crystal & space group & system & method & volume [Å³/atom] & measured \\
\hline
Cu2ICl & P-4m2 & - & GGA-PBE & 24.1 & - \\
moissanite-6H (SiC) & - & biaxially strained by +1.6% in the (11-20) plane & GFN1-xTB (tight binding) & 11.6 & unstrained SiC (6-layer polytype, P63mc): volume = 10.36 Å³/atom (diffraction) \\